Calculated properties

compound & space group & case & functional & remark & result & experiment \\
\hline
zinc-blende beryllium telluride & - & Pb substituting for Be (PbBe), 1 out of 27 & DFT (r2SCAN) & - & calculated widest gap near the Fermi level 1.183 eV; calculated gap between filled and empty levels 1.183 eV & undoped BeTe (F-43m): band gap = 2.8 eV (indirect) \\
Sr3Ga3N5 & #2 & neutral Sr vacancy (VSr) (site 3 of 3), 44-atom simulation cell & HSE12 & - & calculated widest gap near the Fermi level 1.600 eV; calculated gap between filled and empty levels 1.600 eV; net spin moment of the cell 2 μB; largest spin moment on one atom 0.691 μB & - \\
Mg2CdZn4O7 & #160 & - & DD-PBE0 & - & calculated widest gap near the Fermi level 2.653 eV; calculated gap between filled and empty levels 2.653 eV & - \\
CdZn5S3Se3 & #8 & neutral S-on-Se antisite (SSe) (site 3 of 3), 36-atom simulation cell & rVV10 & - & calculated widest gap near the Fermi level 1.144 eV; calculated gap between filled and empty levels 1.144 eV & - \\
CuInSiSe4 & #82 & - & HISS+SOC & - & calculated widest gap near the Fermi level 2.475 eV; calculated gap between filled and empty levels 2.475 eV & - \\
breathing pyrochlore CuGaCr4S8 & - & - & hybrid DFT (HSE06) & not the ground state & calculated widest gap near the Fermi level 0.927 eV; calculated gap between filled and empty levels 0.927 eV; largest spin moment on one atom 3.050 μB & ordered moment = 2.47 μB (for Cr, 2 K, powder neutron diffraction) \\
BaUSi2O8 & #63 & neutral O self-interstitial (O_i), 24-atom simulation cell & DD-r2SCANH & doubtful & calculated widest gap near the Fermi level 2.987 eV; net spin moment of the cell 2 μB & - \\
Mg3V2O8 & Cmce & Na substituting for V, 1 in 4 & HISS & doubtful & calculated widest gap near the Fermi level 3.270 eV & undoped Mg3V2O8 (Cmce): optical gap = 3.85 eV (fundamental absorption boundary, optical absorption) \\
Cs2LiMnH6 & #164 & - & rSCAN & - & calculated widest gap near the Fermi level 1.341 eV; calculated gap between filled and empty levels 0.808 eV & - \\
MgIn2HfO6 & #146 & - & DD-PBE0+SOC & - & calculated widest gap near the Fermi level 4.859 eV; calculated gap between filled and empty levels 4.859 eV & - \\
MgInF5 & #15 & Pb substituting for In (PbIn), 1 out of 4 & hybrid DFT (HSE06) & - & calculated widest gap near the Fermi level 3.187 eV; calculated gap between filled and empty levels 1.398 eV; net spin moment of the cell 1 μB; largest spin moment on one atom 0.253 μB & - \\
BiAlB2O6 & #5 & - & DD-r2SCANH & - & calculated widest gap near the Fermi level 7.298 eV; calculated gap between filled and empty levels 7.298 eV & - \\
delafossite ScAgO2 & #166 & - & r2SCAN+SOC & - & calculated widest gap near the Fermi level 2.501 eV; calculated gap between filled and empty levels 2.501 eV & optical gap = 3.8 eV (powder, diffuse reflectance) \\
InGaAl4P6 & #156 & Ge substituting for In (GeIn), 1 out of 4 & r2SCAN+rVV10 & - & calculated widest gap near the Fermi level 1.440 eV; calculated gap between filled and empty levels 0.000 eV & - \\
Al6P3AsSb2 & P3m1 & neutral Sb-on-As antisite, 48-atom cell & B1WC & - & calculated widest gap near the Fermi level 0.966 eV; calculated gap between filled and empty levels 0.966 eV & - \\
silver monochloride (AgCl) & #160 & - & hybrid DFT (HSE06) & - & calculated widest gap near the Fermi level 2.765 eV; calculated gap between filled and empty levels 2.765 eV & AgCl (Fm-3m): band gap = 3.25 eV \\
majindeite (Mg2Mo3O8) & - & Sr substituting for Mg (SrMg) (4-fold site), 1 out of 4 & DD-RSH-CAM+SOC & doubtful: this method may have relaxed the cell to another structure than the given one & calculated widest gap near the Fermi level 2.065 eV; calculated gap between filled and empty levels 2.065 eV & - \\
Mg5P8 & C2/m & - & hybrid DFT (HSE06) & - & calculated widest gap near the Fermi level 1.160 eV; calculated gap between filled and empty levels 1.160 eV & - \\
Sb2Se2Te & #160 & Ga substituting for Sb (GaSb) (next to 6 Se), 1 out of 14 & r2SCAN0 & - & calculated widest gap near the Fermi level 1.460 eV; calculated gap between filled and empty levels 1.460 eV & - \\
Ba2LaTaO6 & #12 & - & r2SCANh & - & calculated widest gap near the Fermi level 4.925 eV; calculated gap between filled and empty levels 4.925 eV & - \\
wurtzite ZnS & P63mc & Se substituting for Zn, 1 in 18 & hybrid DFT (HSE06) & - & calculated widest gap near the Fermi level 2.377 eV; calculated gap between filled and empty levels 2.377 eV & undoped ZnS (2H, P63mc): band gap = 3.91 eV (2 K, gap at Gamma) \\
In2GaP3 & #8 & neutral Ga vacancy (VGa) (site 1 of 2), 36-atom simulation cell & DFT-PBEsol & - & calculated widest gap near the Fermi level 0.815 eV; calculated gap between filled and empty levels 0.000 eV & - \\
beta-SeO2 & Pmc21 & Fe substituting for Se (site 2 of 2), 1 in 8 & DFT (r2SCAN) & - & calculated widest gap near the Fermi level 1.681 eV; calculated gap between filled and empty levels 1.681 eV & - \\
zinc molybdenum oxide (ZnMoO4) & #13 & Ir substituting for Zn (IrZn), 1 out of 4 & DFT-PBEsol & - & calculated widest gap near the Fermi level 0.891 eV; calculated gap between filled and empty levels 0.000 eV & undoped ZnMoO4 (wolframite, P2/c): band gap = 3.22 eV \\
B2CS & #122 & In substituting for B (InB), 1 out of 32 & hybrid DFT (HSE06) & - & calculated widest gap near the Fermi level 2.031 eV; calculated gap between filled and empty levels 2.031 eV & - \\
LaBiO2Te & #107 & - & DFT (LDA) & - & calculated widest gap near the Fermi level 0.720 eV; calculated gap between filled and empty levels 0.720 eV & - \\
Ba2MgF6 & #164 & - & DFT (r2SCAN) & - & calculated widest gap near the Fermi level 8.227 eV; calculated gap between filled and empty levels 8.227 eV & - \\
cadmium diphosphide (CdP2) & #33 & Li substituting for P (LiP) (site 1 of 2), 1 out of 16 & DFT (r2SCAN) & - & calculated widest gap near the Fermi level 1.078 eV; calculated gap between filled and empty levels 1.078 eV & undoped CdP2 (phase not stated): band gap = 2.02 eV \\
Ta3O7F & #65 & S substituting for O (SO) (site 3 of 3), 14.3% S-doped & hybrid DFT (HSE06) & - & calculated widest gap near the Fermi level 2.675 eV; calculated gap between filled and empty levels 2.675 eV & - \\
Cd6S5Se & #10 & Te substituting for Se (TeSe), 1 out of 4 & HISS & - & calculated widest gap near the Fermi level 0.960 eV; calculated gap between filled and empty levels 0.960 eV & - \\
Ag3Cu3P2S8 & #1 & Zn substituting for Cu (ZnCu) (site 2 of 3), 1 out of 6 & evGW@r2SCAN & doubtful & calculated widest gap near the Fermi level 0.860 eV & undoped Ag1.5Cu1.5PS4 (alloy, Pmn21): band gap = 2.37 eV (diffuse reflectance) \\
karrooite (magnesium dititanate) & #63 & In substituting for Ti (InTi), 1 out of 12 & hybrid DFT (HSE06) & - & calculated widest gap near the Fermi level 2.372 eV; calculated gap between filled and empty levels 2.135 eV; net spin moment of the cell 1 μB; largest spin moment on one atom 0.696 μB & undoped MgTi2O5 (Cmcm): band gap = 3.6 eV (298 K) \\